compound  space group  case  theory  remark  result  experiment
Ni3V2O8  P-1  -  r2SCAN+rVV10  -  volume 10.7 Å³/atom  Ni3V2O8 (Cmce): volume = 10.70 Å³/atom (299 K, diffraction)
Sc3Ru2Cu  P4/mmm, No. 123  -  PET-MAD-S 1.6 (machine-learned potential)  -  bulk modulus 110 GPa  -
VMnGa  I4mm  +1.5% uniaxial strain along [001]  r²SCAN  -  density of states within about 0.2 eV of the Fermi level 0.961 states/eV per atom; mean Fermi velocity 2.382 10⁵ m/s; energy relative to the unstrained cell 1.601 meV/atom; uniaxial stress, positive in tension 2.767 GPa  -
wurtzite beryllium selenide  P6_3mc, No. 186  -  GGA-PBEsol  -  volume 16.9 Å³/atom  -
KScSSe  P3m1, No. 156  -  DFT-LDA  doubtful: it includes the strain energy of another functional's geometry  energy of formation -1.68 eV/atom  -
Sr3La2O6  I4/mmm, No. 139  -  r²SCAN  -  density 4.977 g/cm³; mean distance to the nearest neighbour 2.324 Å; lattice constant a 4.512 Å; lattice constant c 20.87 Å; mean distance from the La site to its 5 nearest neighbours 2.300 Å  -
Ag2SiS3  Cc  -3% uniaxial strain along [010]  r2SCAN+D3(BJ)-ATM  -  calculated band gap 1.82 eV  -
MoAu5  Cmmm, No. 65  -  HSEsol  not the ground state  net moment 0.57 μB/atom  -
YAgTe2  P2_12_12_1, No. 19  -  GGA-PBEsol  -  bulk modulus 46 GPa  -
HfTiPt2W2  Imm2  -  HSE  -  lowest optical phonon at the zone centre (negative if imaginary) 17.05 cm⁻¹  -
Si6CSn2Ge3  C2, No. 5  biaxially strained by +1.6% in the (001) plane, cell otherwise fixed  SevenNet-0 (machine-learned potential)  -  energy relative to the unstrained cell 5.469 meV/atom; mean in-plane stress, positive in tension 2.544 GPa  -
Sc2AlN3  Immm  -  MS2  -  calculated band gap 0.81 eV  -
ordered Mg0.5Cd0.5Se  Pmn2_1, No. 31  -  PET-OMAD-S (machine-learned potential)  -  lowest optical phonon at the zone centre (negative if imaginary) 36.38 cm⁻¹  -
Cr3Al  Fm-3m  -  OFR2  doubtful  density of states within about 0.2 eV of the Fermi level 0.257 states/eV per atom; mean Fermi velocity 2.466 10⁵ m/s; spin polarisation near the Fermi level -67.83 %; largest spin moment on one atom 2.357 μB  -
ScPdP  P-62m, No. 189  -  vdW-DF-C09  -  energy of formation -1.32 eV/atom  -
ordered AlAs0.5Sb0.5  P-4m2, No. 115  -  GAM  -  hole mass (harmonic mean over directions) 0.166 m_e; shear modulus (Hill average) 34.76 GPa; Young's modulus (Hill average) 85.15 GPa; elastic constant C11 103.0 GPa; elastic constant C12 16.31 GPa  -